First-principles data

crystal, symmetry, system, theory, remark, result, experimental value
ordered MgTe0.5Se0.5, No. 129, 2/2 SL, GGA-PBE, doubtful, mean high-frequency relative permittivity 7.771; directionally averaged long-wavelength refractive index 2.788, -
HfZrS2SeTe, Cm, 1 + 1 superlattice, rev-vdW-DF2, -, DOS within ~0.4 eV of EF 0.201 states/eV per atom, -
YTaGe2, No. 26, -, r2SCAN meta-GGA, -, average volume per atom 19.0 Å³ per atom, -
MoSTe, -, "2D sheet, bilayer, 180° twist, Te on top of Mo", DFT-LDA, doubtful, workfunction 5.91 eV, -
InTe, -, "2D sheet, bilayer, 180° twist, Te on top of In", r2SCAN+rVV10, -, valence band maximum below the vacuum level 5.30 eV, -
Cr3Si-type Nb3Sb, -, -, GGA-PBE, -, average volume per atom 18.5 Å³ per atom, volume = 18.24 Å³/atom (diffraction)
CdI2, -, sheet, revPBE+D3(BJ)+SOC, -, electron affinity χ 3.67 eV, -
Y2TaNbO8, P1, 2 + 2 superlattice, GGA-PBE, -, enthalpy of formation -3.14 eV/atom, -